SCAN run on monoclinic ScGaAl6N8 (C2/m) finished: calculated direct gap Eg,dir = 3.409 eV
RPBE run on trigonal MgZnO2 (P3m1) finished: calculated direct gap Eg,dir = 1.907 eV; vs expt.: MgZnO2 (alloy, P63mc): band gap 4.5 eV (film)
rSCAN run on cubic SrTiO3 (strontium titanium trioxide) (Pm-3m), under 20 GPa finished: calculated direct gap Eg,dir = 2.763 eV; vs expt.: SrTiO3 (cubic perovskite, Pm-3m) at ambient pressure: smallest direct gap 3.75 eV (Γ-Γ)
DFT (PBEsol) run on cubic perovskite lead(II) titanate, Pmmm initial structure finished: calculated direct gap Eg,dir = 1.560 eV